DFT results

crystal, space group, case, experiment, functional, remark, result
C22H24O4, P-1, -, -, GW (G₀W₀@PBE), -, calculated bandgap 4.49 eV
Ca2Ni2GaSn3, Cm, under 0.5 GPa, -, SG4, -, calculated bandgap 0.00 eV
Sc2ZrTiCo4, P4/mmm, -, -, MACE-MPA-0 (machine-learned potential), -, K_0 137 GPa
CaCoFeGe2, I-4m2, -, -, r²SCAN, doubtful, volume 16.8 Å³ per atom
Hg2Zn6S7Se, P3m1, -, -, SCAN+rVV10, -, hole effective mass (harmonic mean over directions) 0.518 mₑ
Rh, Fm-3m, under uniaxial strain of +1% in the [110] direction, unstrained Rh (Fm-3m): volume = 13.75 Å³/atom (diffraction), r²SCAN, -, volume 13.8 Å³ per atom
MnSi2, P4/mmm, -, -, PBEsol+SOC, -, calculated bandgap 0.00 eV
LaPdAs, I41md, -, -, MACE-MPA-0 (machine-learned potential), -, frequency of the lowest Γ-point optical mode (negative values denote imaginary frequencies) 38.08 cm-1
SbAlPAs, I41md, -, -, LDA (VWN), -, density of electronic states g(E) within roughly 0.2 eV on either side of the Fermi level 0.335 states/eV per atom
Ba3Pd2P4, C2/m, -, -, r²SCAN, -, volume 24.0 Å³ per atom
Cs2PtIClBr2, Pm, -, -, r²SCAN, -, E_f -1.44 eV per atom
MnPtAu2, P4/mmm, -, -, PET-OMat-S (machine-learned potential), not the ground state, K_0 150 GPa
FeNb2S6, Cm, "Cm site ordering, fraction of unlike pairs = 56%", -, r²SCAN+rVV10, -, net spin moment 0.06 μB per atom
V4ZnC2As, P-6m2, -, -, HSE12s, -, calculated bandgap 0.00 eV
C3H9ClSi, P21/m, sheared by +1.8% between the [001] and [010] axes, -, r²SCAN+D3(BJ), doubtful, hole effective mass (harmonic mean over directions) 2.057 mₑ
C14H24N2NiO15P4, C2/c, (001)-plane biaxial strain: +2%, -, N12-SX, -, largest atomic spin magnetic moment 1.703 μB